crystal  symmetry  system  method  result  experimental value
cubic BaSrTi2O6 (BST50)  No. 225  -  DFT (PBEsol)  lattice constant a 7.876 Å; mass density 5.665 g cm⁻³; mean NN distance 2.132 Å; mean bond length at the Ti site for 6-fold coordination 1.969 Å  -
hexagonal Ti3Sn3N8  No. 174  substitutional carbon on the nitrogen site (C_N) (next to 3 Ti), 12.5% C doping  DFT (PBE)  lattice constant a 8.795 Å; c 3.342 Å; mean dopant–neighbour distance over the 3 closest atoms 2.025 Å; atomic volume change ΔΩ/Ω0 2.592 %  -
Sc3Al2N5  R-3m  Zn substituting for Al, 1 in 8  DFT (PBEsol)  lattice constant a 3.076 Å; c 37.09 Å; mean dopant–neighbour distance over the 6 closest atoms 2.183 Å; atomic volume change ΔΩ/Ω0 0.825 %  -
rutile VO2  P42/mnm  Sb substituting for V, 1 in 8  DFT-LDA  lattice constant a 4.550 Å; c 2.783 Å; mean dopant–neighbour distance over the 6 closest atoms 1.993 Å; atomic volume change ΔΩ/Ω0 2.974 %  -
rhombohedral SrAg4AsSb  No. 160  substitutional tellurium on the arsenic site (Te_As), sublattice concentration 1/4  DFT (PBEsol)  lattice constant a 4.623 Å; c 24.56 Å; mean dopant–neighbour distance over the 4 closest atoms 2.866 Å; atomic volume change ΔΩ/Ω0 1.608 %  -
monoclinic Ge13Si3  No. 8  -  DFT (PBEsol)  lattice constant a 13.09 Å; lattice parameter b 7.937 Å; c 9.495 Å  -
Mg5ZnO6  P31m  -  DFT (PBEsol)  lattice constant a 5.680 Å; c 5.091 Å; mass density 3.302 g cm⁻³; mean NN distance 1.971 Å; mean bond length at the Mg site for 4-fold coordination 1.975 Å  -
molybdenite (molybdenum(IV) sulfide)  No. 194  substitutional iodine on the sulfur site (I_S), 25% I doping  PBE+D3(BJ)  lattice constant a 3.222 Å; c 12.75 Å; mean dopant–neighbour distance over the 3 closest atoms 2.839 Å; atomic volume change ΔΩ/Ω0 10.72 %  -
tetragonal Zn5Se4Te  No. 119  -  DFT (PBEsol)  lattice constant a 4.057 Å; c 28.52 Å  -
tetragonal Al2PSb  No. 115  -  DFT (PBEsol)  lattice constant a 4.105 Å; c 5.828 Å; mass density 3.494 g cm⁻³; mean NN distance 2.473 Å; mean bond length at the P site for 4-fold coordination 2.425 Å  -
rhombohedral In2PSb  No. 160  substitutional silicon on the phosphorus site (Si_P), 25% Si doping  DFT (PBEsol)  lattice constant a 4.358 Å; c 21.82 Å; mean dopant–neighbour distance over the 4 closest atoms 2.571 Å; atomic volume change ΔΩ/Ω0 0.170 %  -
trigonal HfNbCN  No. 156  -  r2SCAN meta-GGA  lattice constant a 3.116 Å; c 5.429 Å  -
SiS2-type beryllium bromide  -  -  PBE+D3(BJ)  lattice constant a 5.503 Å; lattice parameter b 10.42 Å; c 5.501 Å  a = 5.569, b = 10.405, c = 5.543 Å (diffraction, on the paper's own axes)
monoclinic WMoTe4  No. 6  -  PBE+D3(BJ)  lattice constant a 6.288 Å; lattice parameter b 3.488 Å; c 13.42 Å; mass density 8.915 g cm⁻³; mean NN distance 2.740 Å; β (conventional cell) 90.17 degrees  -
orthorhombic TiTaSi4  No. 22  substitutional zirconium on the titanium site (Zr_Ti), sublattice concentration 1/6  DFT (PBE)  lattice constant a 4.844 Å; lattice parameter b 8.372 Å; c 8.651 Å; mean dopant–neighbour distance over the 14 closest atoms 2.898 Å; atomic volume change ΔΩ/Ω0 1.306 %  -
orthorhombic Sr4Sn2BiSbP4  No. 42  substitutional barium on the strontium site (Ba_Sr) (next to 5 P and 1 Sn), sublattice concentration 1/8  DFT (PBE)  lattice constant a 8.912 Å; lattice parameter b 8.920 Å; c 18.11 Å; mean dopant–neighbour distance over the 6 closest atoms 3.254 Å; atomic volume change ΔΩ/Ω0 1.453 %  -
cubic SrH2 (strontium hydride)  No. 225  substitutional scandium on the strontium site (Sc_Sr), sublattice concentration 1/16  DFT (PBEsol)  lattice constant a 5.712 Å; mean dopant–neighbour distance over the 8 closest atoms 2.158 Å; atomic volume change ΔΩ/Ω0 -4.140 %  -
ScSi2NbO8  I-4m2  Ga substituting for Si (site 2 of 2), 1 in 6  DFT (PBE)  lattice constant a 6.551 Å; c 6.083 Å; mean dopant–neighbour distance over the 4 closest atoms 1.815 Å; atomic volume change ΔΩ/Ω0 2.150 %  -
hexagonal WSeTe  No. 186  substitutional chlorine on the selenium site (Cl_Se), sublattice concentration 1/8  rVV10  lattice constant a 3.461 Å; c 13.70 Å; mean dopant–neighbour distance over the 3 closest atoms 2.579 Å; atomic volume change ΔΩ/Ω0 -0.584 %  -
alpha-PbO  P4/nmm  -  PBE+D3(BJ)  lattice constant a 4.034 Å; c 4.994 Å; mass density 9.120 g cm⁻³; mean NN distance 2.341 Å; mean bond length at the Pb site for 4-fold coordination 2.341 Å  a = 3.976, c = 5.023 Å (tetragonal), density = 9.14 g/cm³ (litharge)
monoclinic CDP  No. 11  -  DFT (PBEsol)  lattice constant a 4.874 Å; lattice parameter b 6.260 Å; c 7.814 Å  a = 7.907, b = 6.388, c = 4.888 Å (monoclinic, paraelectric room-temperature phase, 300 K, powder X-ray diffraction, on the paper's own axes)
monoclinic AlB2N2P  No. 8  -  r2SCAN+D3(BJ)  lattice constant a 10.89 Å; lattice parameter b 2.898 Å; c 4.901 Å; β (conventional cell) 95.49 degrees  -
tetragonal PdPb2  No. 140  substitutional copper on the palladium site (Cu_Pd), sublattice concentration 1/8  DFT (PBE)  lattice constant a 7.043 Å; c 5.890 Å; mean dopant–neighbour distance over the 10 closest atoms 2.987 Å; atomic volume change ΔΩ/Ω0 -0.028 %  -
monoclinic CoNiI4  No. 12  -  rev-vdW-DF2  lattice constant a 13.00 Å; lattice parameter b 3.877 Å; c 6.695 Å; mass density 6.251 g cm⁻³; mean NN distance 2.660 Å; β (conventional cell) 100.1 degrees  -
monoclinic Bi4S3Te3  No. 12  -  PBE+D3(BJ)  lattice constant a 20.31 Å; lattice parameter b 4.188 Å; c 7.149 Å; mass density 7.203 g cm⁻³; mean NN distance 2.861 Å; β (conventional cell) 94.42 degrees  -
rhombohedral graphite (carbon)  -  nitrogen substitutional (N_C), sublattice concentration 1/32  rev-vdW-DF2  lattice constant a 2.461 Å; c 9.924 Å; mean dopant–neighbour distance over the 3 closest atoms 1.409 Å; atomic volume change ΔΩ/Ω0 -0.926 %  -
trigonal Rb2PtC2  No. 164  -  DFT (PBEsol)  lattice constant a 5.346 Å; c 5.195 Å; mass density 5.038 g cm⁻³; mean NN distance 2.155 Å; mean bond length at the Pt site for 2-fold coordination 1.960 Å  a = 5.369, c = 5.224 Å (diffraction)
trigonal MgHg2SeTe2  No. 156  substitutional silver on the mercury site (Ag_Hg) (next to 3 Se and 1 Te), 25% Ag doping  r2SCAN meta-GGA  lattice constant a 4.496 Å; c 10.93 Å; mean dopant–neighbour distance over the 4 closest atoms 2.689 Å; atomic volume change ΔΩ/Ω0 -2.672 %  -
cubic Li3SrGaTe4  No. 215  substitutional titanium on the gallium site (Ti_Ga), sublattice concentration 1/4  DFT (PBEsol)  lattice constant a 6.541 Å; mean dopant–neighbour distance over the 4 closest atoms 2.647 Å; atomic volume change ΔΩ/Ω0 0.961 %  -
orthorhombic CuAl5  No. 65  substitutional lithium on the copper site (Li_Cu), sublattice concentration 1/6  DFT (PBEsol)  lattice constant a 3.930 Å; lattice parameter b 11.71 Å; c 4.005 Å; mean dopant–neighbour distance over the 12 closest atoms 2.789 Å; atomic volume change ΔΩ/Ω0 0.870 %  -
HfTa2C3  P-3m1  Ti substituting for Hf, 1 in 4  DFT (PBE)  lattice constant a 3.190 Å; c 7.818 Å; mean dopant–neighbour distance over the 6 closest atoms 2.255 Å; atomic volume change ΔΩ/Ω0 -1.450 %  -
ZrSi2N4  Pm  O substituting for N (site 3 of 8), 6.25% O  DFT (PBE)  lattice constant a 7.773 Å; lattice parameter b 3.062 Å; c 7.845 Å; mean distance between the dopant and the closest atom 1.651 Å; atomic volume change ΔΩ/Ω0 -1.750 %  -